Computed values

compound; space group; functional; cell volume per atom [Å3/atom]; observed
D019 Zr₃Al; -; HSE06 hybrid DFT; 21.1; Zr3Al (Pm-3m): volume 21.18 Å³/atom (diffraction)
Hf₆TeSe₃; Amm2; SCAN+rVV10; 22.0; -